With r²SCAN, we obtain for a Sb-for-S substitution in RhSnS [#2] (1 out of 12) a lattice constant a of 6.252 angstrom, a b of 6.263 angstrom, a lattice parameter c of 6.293 angstrom, a mean dopant-site bond length (CN = 4) of 2.603 angstrom and a volume change per atom of 1.647 %.
With r²SCAN, we obtain for Ti₃Mo₄RuN₈ [#8] a lattice constant a of 22.68 angstrom, a b of 2.873 angstrom and a lattice parameter c of 4.928 angstrom.
With r²SCAN, we obtain for Sr₃PdGa₃ [#2] a lattice constant a of 4.438 angstrom, a b of 6.313 angstrom and a lattice parameter c of 14.89 angstrom.
With GGA-PBEsol, we obtain for a (100) film of SrAu4ZnIn (about 7 Å thick) a lattice constant a of 5.462 angstrom, a b of 7.099 angstrom, a nearest-neighbor distance averaged over all atoms of 2.769 angstrom and a thickness d from the bottommost to the topmost atom of 5.819 angstrom.
Calculations on CuPSe [Pnma] with r²SCAN yield a lattice constant a of 11.51 angstrom, a b of 3.722 angstrom, a lattice parameter c of 5.411 angstrom, a volumetric mass density of 4.970 g/cm^3, a nearest-neighbor distance averaged over all atoms of 2.225 angstrom and a mean nearest-neighbour (NN) distance of copper for a coordination number of 4 of 2.351 angstrom.
Calculations on In8P3AsSb4 [Pm] with r²SCAN yield a lattice constant a of 7.684 angstrom, a b of 4.427 angstrom and a lattice parameter c of 14.68 angstrom.
Calculations on a Bi-for-Hf substitution in HfAt₄ [#2] (1 out of 6) with r2SCAN+D3(BJ) yield a lattice constant a of 7.384 angstrom, a b of 8.169 angstrom, a lattice parameter c of 8.134 angstrom, a mean dopant-site bond length (CN = 6) of 3.177 angstrom and a volume change per atom of 0.541 %.
With GGA-PBEsol, we obtain for a Cl-for-Br substitution (site 1 of 2) in CsYIn₂Br₆ [#146] (1 out of 18) a lattice constant a of 8.003 angstrom, a lattice parameter c of 21.00 angstrom, an average distance from the dopant atom to the nearest neighboring atom of 2.582 angstrom and a volume change per atom of -0.629 %.
With GGA-PBEsol, we obtain for a Pt-for-Ni substitution (next to 10 Ni and 2 Rh) in RhNi₇ [#225] (1 out of 28) a lattice constant a of 7.072 angstrom, a mean dopant-site bond length (CN = 12) of 2.543 angstrom and a volume change per atom of 1.529 %.
Calculations on Ge substituting for As (6-fold site) in SrAs3 [C2/m] (4.17% Ge) with r²SCAN yield a lattice constant a of 9.693 angstrom, a b of 7.669 angstrom, a lattice parameter c of 5.940 angstrom, a mean dopant-site bond length (CN = 2) of 2.470 angstrom and a volume change per atom of -0.171 %.
With r²SCAN, we obtain for a Sb-for-Zn substitution in Rb₃ZnH₅ [#140] (1 out of 4) a lattice constant a of 7.921 angstrom, a lattice parameter c of 11.90 angstrom, a mean dopant-site bond length (CN = 4) of 2.000 angstrom and a volume change per atom of 4.703 %.
With r²SCAN, we obtain for Ca₂Ni₄InSb₃ [#21] a lattice constant a of 6.148 angstrom, a b of 6.154 angstrom and a lattice parameter c of 10.29 angstrom.
With r2SCAN+rVV10, we obtain for 2H-WSe2 [P63/mmc] a lattice constant a of 3.305 angstrom and a lattice parameter c of 13.17 angstrom. Experimentally, it has a = 3.28, c = 12.98 Å (hexagonal).
Calculations on LuPt₂Si₂ [#129] with r²SCAN yield a lattice constant a of 4.092 angstrom and a lattice parameter c of 9.995 angstrom.
With r²SCAN, we obtain for an Au-for-Pt substitution (next to 8 Al, 2 Cu and 1 Pt) in Pt₂NiCuAl₆ [#8] (1 out of 6) a lattice constant a of 12.38 angstrom, a b of 4.163 angstrom, a lattice parameter c of 7.252 angstrom, a mean dopant-site bond length (CN = 11) of 2.702 angstrom and a volume change per atom of 0.675 %.
With HSE06, we obtain for ScMnF₅ [#15] a lattice constant a of 8.883 angstrom, a b of 6.506 angstrom and a lattice parameter c of 7.787 angstrom.
With r²SCAN, we obtain for La₈PtPd₅ [#82] a lattice constant a of 9.180 angstrom and a lattice parameter c of 9.197 angstrom.
Calculations on Ga₂AlNP₂ [#119] with r²SCAN yield a lattice constant a of 3.647 angstrom and a lattice parameter c of 15.37 angstrom.
With HSE06, we obtain for SrSiO3 [P-1] a lattice constant a of 6.967 angstrom, a b of 6.981 angstrom and a lattice parameter c of 9.749 angstrom. Measurements on it find a = 6.874, b = 6.894, c = 9.717 Å (on the paper's own axes).
With r²SCAN, we obtain for Ca substituting for La in Rb2LaBiS4 [P2/m] (1 in 4) a lattice constant a of 7.289 angstrom, a b of 4.219 angstrom, a lattice parameter c of 8.056 angstrom, a mean dopant-site bond length (CN = 6) of 2.878 angstrom and a volume change per atom of -1.160 %.
With GGA-PBEsol, we obtain for MnRh₆Ga [#47] a lattice constant a of 3.759 angstrom, a b of 5.324 angstrom and a lattice parameter c of 5.326 angstrom.
With GGA-PBEsol, we obtain for TiPdSi₂ [#123] a lattice constant a of 3.974 angstrom and a lattice parameter c of 3.502 angstrom.
With r²SCAN, we obtain for Mg₄In₅Ga [#123] a lattice constant a of 3.224 angstrom, a lattice parameter c of 21.69 angstrom, a volumetric mass density of 5.459 g/cm^3, a nearest-neighbor distance averaged over all atoms of 3.137 angstrom and a minimum distance between any two atoms of 3.083 angstrom.
Calculations on a Bi-for-Te substitution (3-fold site) in Cr₄VTe₈ [#164] (1 out of 16) with r²SCAN yield a lattice constant a of 7.927 angstrom, a lattice parameter c of 6.196 angstrom, a mean dopant-site bond length (CN = 3) of 2.874 angstrom and a volume change per atom of 0.039 %.
Calculations on a Mn-for-Rh substitution in RhCo₇ [#225] (1 out of 4) with r²SCAN yield a lattice constant a of 7.136 angstrom, a mean dopant-site bond length (CN = 12) of 2.526 angstrom and a volume change per atom of -0.393 %.
Calculations on a Cu-for-Co substitution in Heusler NbCo₂Al [#225] (25% Cu substitution) with r²SCAN yield a lattice constant a of 5.969 angstrom, a mean dopant-site bond length (CN = 8) of 2.593 angstrom and a volume change per atom of 1.715 %.
With GGA-PBEsol, we obtain for a Ta-for-Ir substitution in IrMoO₅ [#38] (1 out of 4) a lattice constant a of 3.768 angstrom, a b of 3.876 angstrom, a lattice parameter c of 12.43 angstrom, a mean dopant-site bond length (CN = 6) of 1.980 angstrom and a volume change per atom of 0.943 %.
With GGA-PBEsol, we obtain for a (110) surface slab of MgIr₄ (~13 Å slab cut parallel to the {210} planes of the cubic parent structure) a lattice constant a of 3.846 angstrom, a b of 8.609 angstrom, a nearest-neighbor distance averaged over all atoms of 2.596 angstrom and a thickness d from the bottommost to the topmost atom of 11.58 angstrom.
With r²SCAN, we obtain for a Pb-for-Al substitution in PdAl₂ [#225] (12.5% Pb substitution) a lattice constant a of 6.007 angstrom, a mean dopant-site bond length (CN = 4) of 2.714 angstrom and a volume change per atom of 5.392 %.
With r²SCAN, we obtain for La₂Cu₃Si [#194] a lattice constant a of 5.569 angstrom, a lattice parameter c of 8.233 angstrom, a volumetric mass density of 7.456 g/cm^3, a nearest-neighbor distance averaged over all atoms of 2.704 angstrom and a minimum distance between any two atoms of 2.551 angstrom.
With r²SCAN, we obtain for a substitutional vanadium atom in fcc copper (1 out of 27) a lattice constant a of 3.592 angstrom, a mean dopant-site bond length (CN = 12) of 2.559 angstrom and a volume change per atom of 1.451 %.
Calculations on a S-for-N substitution in copper(I) nitride (Cu₃N) [#221] (1 out of 8) with r²SCAN yield a lattice constant a of 3.794 angstrom, a mean dopant-site bond length (CN = 6) of 2.370 angstrom and a volume change per atom of 0.346 %.